Calculated properties

Crystal, Symmetry, Case, Method, Volume [Å³/atom], experiment
W2GeSi3, I41md, -, MACE-MPA-0 (machine-learned potential), 13.9, -
cubic AlMg₃, "Pm3̄m, No. 221", -, PBE+U, 21.1, -
Co3NiC2, Pm, -1.2% biaxial strain in the (001) plane, PBEsol, 8.8, -
TaVSe5, I4mm, -, PET-OMat-S (machine-learned potential), 38.0, -
LaTaO4, Cmc21, -, LDA, 13.2, volume = 13.72 Å³/atom (diffraction)
tetragonal TaV₄C₅, "I4/mmm, No. 139", -, PBEsol, 9.3, -
cubic Cu, "Fm3̄m, No. 225", -, PBEsol, 11.3, "volume = 11.79 Å³/atom (293 K, diffraction)"
monoclinic NiPd₃Co₂Fe₂, "P2/m, No. 10", -0.8% biaxial strain in the (001) plane, EAM (force field), 12.7, -
trigonal GeSi₅C₆, "P3m1, No. 156", -1.5% uniaxial strain along [11-20], PBEsol, 10.5, -
GeSb2Se2Te2, R3m, -, PW91, 28.9, -
tetragonal NiK₂O₂, "I4/mmm, No. 139", -2% biaxial strain in the (001) plane, PET-OMat-S (machine-learned potential), 20.0, unstrained NiK2O2 (I4/mmm): volume = 20.06 Å³/atom (diffraction)
orthorhombic Hf₂ScKO₆, "Amm2, No. 38", at 2.5 GPa, PET-OMAD-S+D3(BJ) (machine-learned potential), 13.1, -